Simulation summary

ThCs₂Br₅I (space group I4mm, no. 107), -0.8% uniaxial strain along [100]
functional: PBE0
atomic volume: 43.9 Å³ per atom

TlSbTe₂ (space group R3m, no. 160)
functional: PET-OMat-S (machine-learned potential)
atomic volume: 35.3 Å³ per atom
measured: TlSbTe2 (R-3m): volume 32.93 Å³/atom (diffraction)

AlAsO₄ (space group P3₁21, no. 152)
functional: GGA-PBEsol
atomic volume: 13.9 Å³ per atom
measured: volume 13.63 Å³/atom (293 K, diffraction)

LuBa₂PO₆ (space group Fm3̄m, no. 225), +0.8% biaxial strain in the (001) plane
functional: PET-MAD-S 1.6 (machine-learned potential)
atomic volume: 12.7 Å³ per atom

YRbS₂ (space group R3̄m, no. 166)
functional: GGA-PBEsol
atomic volume: 26.4 Å³ per atom
measured: volume 26.95 Å³/atom (302 K, diffraction)

Li₂GeSSe₂ (space group Cmc2₁, no. 36)
functional: PBEsol+D3
atomic volume: 21.8 Å³ per atom

KAgCdSeS (space group P-1)
functional: HSE
atomic volume: 29.3 Å³ per atom

ZnW₂O₄ (space group Fd3̄m, no. 227), -2.25% biaxial strain in the (111) plane
functional: HISS
atomic volume: 10.8 Å³ per atom

TaHfSe₂Te₂ (space group P2/m, no. 10)
functional: r2SCAN+D3(BJ)
atomic volume: 26.2 Å³ per atom

InGaAsP (space group P-4m2), -1.5% uniaxial strain along [001]
functional: GFN1-xTB (tight binding)
atomic volume: 24.4 Å³ per atom

Mn₃Nb₂Sc (space group P4/mmm, no. 123), at 8 GPa
functional: HSE
remark: doubtful: the cells may be in different spin or electronic states, so their differences needn't come from the stated change
atomic volume: 17.0 Å³ per atom

Al₄NAs₃ (space group Amm2, no. 38), +1.5% biaxial strain in the (001) plane
functional: SevenNet-l3i5 (machine-learned potential)
atomic volume: 19.7 Å³ per atom

Al₂GaAs₂Sb (space group Imm2, no. 44), +3.6% biaxial strain in the (010) plane
functional: PBEsol+D3(BJ)
atomic volume: 25.8 Å³ per atom

ordered Rb₀.₅K₀.₅TlAg₂Te₂ (space group C2/m, no. 12)
functional: SevenNet-l3i5 (machine-learned potential)
atomic volume: 32.6 Å³ per atom

GaNb (space group Cmcm, no. 63), -1% biaxial strain in the (010) plane
functional: TM
atomic volume: 16.1 Å³ per atom

SnCuAu₂ (space group R3m, no. 160), -1.5% biaxial strain in the (10-10) plane
functional: r²SCAN
atomic volume: 18.9 Å³ per atom